First-principles data

| Compound | Space group | System | experimental value | Method | Remark | Result |
|---|---|---|---|---|---|---|
| ScSbSe3 | P2_1/m | (001)-oriented surface, top layer Se, then Se and Sb | - | r2SCAN+rVV10 | - | surface energy 0.14 J/m2 |
| valentinite (antimony sesquioxide) | - | magnesium substituting for antimony, in the growth environment that most promotes this defect | - | r2SCAN with HSE06 band edges | further charges may be stable | formation energy with Fermi level at valence band top (charge 0) 2.43 eV; formation energy with Fermi level at valence band top (charge -1) 2.82 eV |
| Sc6SiS5 | C2/m | (010)-oriented surface, top layer Sc2S2, then Sc2SiS | - | r2SCAN | - | work function 2.87 eV |
| 21R-SiC | R3m | Si vacancy, site 3a at 0 0 0.62, in the growth that favours it most | - | r2SCAN with HSE06 band edges | - | formation energy with Fermi level in mid gap 5.90 eV |
| wurtzite beryllium monoxide | P6_3mc | phosphorus hopping between interstitial positions, 1- charge state | - | HSE06 | - | migration barrier (in all three dimensions) 1.05 eV |
| lead titanium oxide Pb5Ti5O14 | P1 | oxygen monovacancy, 1a site at (0.8, 0.89, 0.59) | - | DD-RSH-CAM | - | transition level above valence band (+4/+2) 0.62 eV; transition level below conduction band (+4/+2) 1.24 eV |
| strontium arsenide Sr3As4 | Fdd2 | - | - | r2SCAN+rVV10 | - | nearest neighbours (As–As) 2.47 Å; nearest neighbours (Sr–As) 3.14 Å |
| aluminum chromium selenide AlCr5Se8 | F-43m | (111)-oriented surface, top layer half a plane of Cr, then Al, from the bulk band edges | - | r2SCAN | - | ionization energy 4.99 eV |
| strontium platinum sulfide SrPt2S4 | P2_1/m | (001)-oriented surface, top layer half a plane of Sr2S2, then S | - | r2SCAN | - | surface energy 0.60 J/m2 |
| Cu3Al intermetallic | I4/mmm | (001)-oriented surface, top layer CuAl, then 2 Cu | - | r2SCAN | - | work function 4.47 eV |
| monoclinic hafnium(IV) oxide | - | barium substituting for hafnium adjacent to niobium substituting for hafnium | - | HSE06 | - | transition level above valence band (-1/-2) 4.26 eV; transition level below conduction band (-1/-2) 1.43 eV; transition level above valence band (-2/-3) 5.06 eV; transition level below conduction band (-2/-3) 0.63 eV |
| Ca2Ir3Al9 intermetallic | Cmcm | (110)-oriented surface, top layer Al, then CaIr2Al5 | - | r2SCAN | - | work function 4.33 eV |
| silver magnesium oxide Ag2MgO4 | I4_1/a | (211)-oriented surface, top layer O, then MgO and, on the other side, top layer half a plane of O, then Ag | - | r2SCAN | - | mean surface energy 0.95 J/m²; mean tensile surface stress averaged over directions 0.1 N/m |
| caesium dithionate (Cs2S2O6) | P6_3mc | (10-10)-oriented surface, top layer Cs (out of CsS2), then O, 2 O, 2 S (out of CsS2) and 2 O, from the bulk band edges | - | HSE06 | - | electron affinity -0.46 eV |
| SrGa3.6Al0.4O7 | C2/c | randomly mixed alloy | - | r2SCAN | - | mixing energy 1.1 meV/atom; interaction parameter 0.036 eV per shared site; density 4.52 g/cm³; volume above Vegard's law 0.0 % |
| Ti3SiN2 | P6_3/mmc | dilute oxygen substituting for nitrogen | - | r2SCAN | - | heat of solution at saturation 0.46 eV; change of volume 1.2 Å³ per solute atom |
| zinc beryllium selenide Zn3BeSe4 | P-43m | zinc self-interstitial | - | r2SCAN with HSE06 band edges | further charges may be stable | transition level above valence band (+2/0) 1.98 eV; transition level below conduction band (+2/0) 1.01 eV |
| indium monoantimonide (InSb) | - | indium monovacancy, in the growth environment that most promotes this defect | - | r2SCAN+rVV10 with HSE06 band edges | further charges may be stable | formation energy with Fermi level in mid gap 1.98 eV |
| 2H delafossite silver indium oxide | - | (21-30)-oriented surface, top layer AgO2, then 2 In, from the bulk band edges | - | HSE06 | - | ionization energy 5.92 eV |
| zinc scandium indium sulfide ZnScInS4 | Imma | (011)-oriented surface, top layer half a plane of In, then Zn | - | r2SCAN | - | surface energy 0.75 J/m2 |
| sillenite-type Bi12GeO20 | - | bismuth antisite on the germanium site, in the growth environment that most promotes this defect | - | r2SCAN with HSE06 band edges | - | formation energy with Fermi level at valence band top (charge -1) 2.59 eV |
| CoSbS3 | Pnma | Sn on Sb's site, in the growth that favours it most | - | r2SCAN with HSE06 band edges | - | formation energy with Fermi level at valence band top (charge 0) 1.02 eV; formation energy with Fermi level at valence band top (charge -1) 1.03 eV |
| barium indium iridium oxide Ba2InIrO6 | C2/m | (001)-oriented surface, top layer half a plane of In, then O, from the bulk band edges | - | r2SCAN | - | ionization energy 4.25 eV |
| Ga2Zn3CdAg2S8 | P1 | lithium substituting for zinc, lattice site 1a (0.49 0.83 0.76), growth environment most favourable for its incorporation | - | r2SCAN with HSE06 band edges | - | formation energy with Fermi level in mid gap -0.05 eV |
| perovskite strontium hafnium sulfide | Pnma | europium substituting for strontium | - | HSE06 | - | transition level above valence band (+1/0) 0.79 eV; transition level below conduction band (+1/0) 1.54 eV |
| hafnium telluride Hf2Te3 | R-3 | neutral tellurium monovacancy, μ_Te at the Te-rich limit | - | r2SCAN+rVV10 | - | unrelaxed formation energy 4.22 eV |
| rock-salt SrTe | Fm-3m | (100) surface, ending in SrTe over SrTe, from the bulk band edges | SrTe (Fm-3m): electron affinity 2.4 eV (temperature dependence of conductivity and thermionic emission) | HSE06 | - | electron affinity 2.48 eV |
| monoclinic ZrO2 | P21/c | C on O's site next to Nb on Zr's site | - | HSE06 | C_O–Nb_Zr(+7) may not be converged; shallow levels aren't counted | highest stable charge 7 e |
| TaMgLaSrO6 | Pc | zirconium substituting for lanthanum | - | r2SCAN with HSE06 band edges | - | unpaired electrons (charge +1) 0.00; unpaired electrons (charge 0) 1; unpaired electrons (charge -1) 0.00 |
| Ga3Cu3Te4Se2 | C2 | hydrogen interstitial defect, in the growth environment that most promotes this defect | - | r2SCAN+rVV10 with HSE06 band edges | - | formation energy with Fermi level at valence band top (charge +1) 1.27 eV; formation energy with Fermi level at valence band top (charge -1) 2.58 eV |
| CoGeO3 | C2/c | (010) surface, ending in 2 O over Co, from the bulk band edges | - | r2SCAN+U | - | ionization energy 6.34 eV |
| zincospiroffite (Zn2Te3O8) | - | tellurium self-interstitial | - | HSE06 | further charges may be stable | transition level above valence band (+4/+2) 1.77 eV; transition level below conduction band (+4/+2) 2.98 eV; transition level above valence band (+2/0) 2.34 eV; transition level below conduction band (+2/0) 2.41 eV; transition level above valence band (0/-2) 3.30 eV; transition level below conduction band (0/-2) 1.45 eV |